Calculations on aluminum at an interstitial site (Alᵢ) in TiGeSi (C2/c) with r2SCAN yield a net cell magnetic moment change ΔM for one added Al atom of 0.00 Bohr magnetons.

Calculations on a neutral S vacancy in Cu2Ga2TeS3 (C2) (S-rich) with r²SCAN+rVV10 yield a formation energy E_f of 2.7 eV.

With r2SCAN, we obtain for a Li₂SbF₅(201̄) slab (Cm) a surface formation energy of 0.3 J/m².

Calculations on La3Pt8Au (R3m) with r2SCAN yield a heat of formation of -1.0 eV atom⁻¹.

Calculations on HfZr3N2 (R-3m) with r²SCAN+rVV10 yield a magnetic moment of 0.0 μB per atom.

Calculations on HgZn7Ti8N16 (P1) with r²SCANh yield a calculated band gap of 3.2 eV.

Calculations on Pr2Hf2O7 (Fd-3m) with r2SCAN (remark: 4f moments left out) yield a magnetic moment of 0.0 μB per atom.

Calculations on pyrochlore Lu₂Sn₂O₇ with HSE06 yield a calculated band gap of 4.5 eV.

Calculations on MgSiO3 post-perovskite (Cmcm) with r²SCAN+rVV10 yield a magnetic moment of 0.0 μB per atom.

With r2SCAN, we obtain for Mg2Au5 (C2/c) a heat of formation of -0.4 eV atom⁻¹.

With r2SCAN, we obtain for a MgTa₂N₃(112̄0) slab (P6₃/mcm) an E_ads(H) from r2SCAN of -1.17 eV.

With the study of adsorption in HSE06 (starting from r²SCAN's structures), we obtain for a SrPd₃Bi₂(100) slab (C2/m) an energy of hydrogen adsorption with the Heyd–Scuseria–Ernzerhof (HSE06) functional of -0.17 eV, an energy of sulfur adsorption with the Heyd–Scuseria–Ernzerhof (HSE06) functional of -0.93 eV and a ΔΔE_ads(H − S) from HSE06 hybrid DFT of 0.76 eV.

With r2SCAN, we obtain for a Nd₂Ni₂In(201) slab (P4/mbm) (spin-restricted) a surface formation energy of 1.0 J/m².

With HSE06, we obtain for MgInAlTe₄ (I4̄) a calculated band gap of 2.3 eV.

With r2SCAN, we obtain for MgNiSb₂ (P3̄m1) a modulus of rigidity (G) of 34 GPa and a Young's modulus (Y) of 89 GPa.

Calculations on Zn₃TeSe₂ (Cc) with r²SCAN+rVV10 (remark: no self-trapped carrier was found) yield a hole self-trapping energy of 0.00 eV.

With r²SCAN+rVV10, we obtain for a La₃CuSiS₇(101̄0) slab (P6₃) an electron affinity at the semilocal level of 3.63 eV and an ionization energy (IE) calculated with a semilocal XC functional of 5.61 eV.

With r²SCAN+rVV10, we obtain for an Y₅AuTe₄(001) slab (I4/m) a surface formation energy of 0.7 J/m².

Calculations on CsGdMgS₃ (Cmcm) with an estimate of Ce³⁺'s light (PBEsol ΔSCF and a learned potential's force constants, scaled to measurement) yield an estimated photon energy of 5d → 4f emission from trivalent cerium of 2.76 eV.

Calculations on Zr₆Ti₁₂O (R3̄m) with r2SCAN yield a heat of formation of -0.3 eV atom⁻¹.

With r2SCAN, we obtain for Mn₃Ni₉Ga₃Al (Pm3̄m) a maximum atomic magnetic moment μ_max of 3.66 Bohr magnetons, a magnetization of 0.94 T, an unsigned degree of spin polarisation at EF of 42 % and a min(E_non-FM) − EFM of 24 meV per magnetic atom.

With r2SCAN, we obtain for Lu₂ZrO₅ (Pnma) a calculated band gap of 3.6 eV.

With r2SCAN, we obtain for a Zr₆Ru₇Ga₁₇(210) slab (Fm3̄m) a surface formation energy of 1.8 J/m².

Calculations on ordered Hg₀.₂Cd₀.₈S (I4̄) with r²SCAN+rVV10 yield a modulus of rigidity (G) of 15 GPa and a Young's modulus (Y) of 43 GPa.

With r2SCAN, we obtain for a neutral nitrogen vacancy defect (Vac_N) in SrAlSi₅O₂N₇ (P1) (N-rich limit) a formation energy E_f of 5.1 eV.

Calculations on Au₆CdIn (Amm2) with r2SCAN yield a cell volume per atom of 18 Å^3/atom.

With HSEsol, we obtain for Y17Bi6InO36 (P1) a calculated band gap of 3.6 eV.

Calculations on a shandite-type Rh₃Tl₂S₂(0001) slab (sites: 1) with RPA, on RPBE's structures yield a ΔE_S* (RPA) of -1.35 eV.

With r2SCAN, we obtain for beta-FeP4 (C2/c) a cell volume per atom of 14 Å^3/atom. Experimentally, FeP4 (C2/c) has a volume of 14.55 Å³/atom (diffraction).

Calculations on La₂In₃Bi₃ (Pmmm) with r²SCAN+rVV10 yield a bulk modulus K of 55 GPa.

Calculations on an AuSiP(112̄0) slab (R3m) with r²SCAN+rVV10 yield a surface formation energy of 1.1 J/m².

With r²SCANh, we obtain for BaFeTeO₆ (C2) a calculated smallest direct band-gap energy Eg,dir of 1.82 eV, a calculated band gap in the presence of spin-orbit coupling of 1.73 eV, a crystal density of 5.22 g/cm3 and a decomposition energy (negative if stable) of 16 meV atom⁻¹.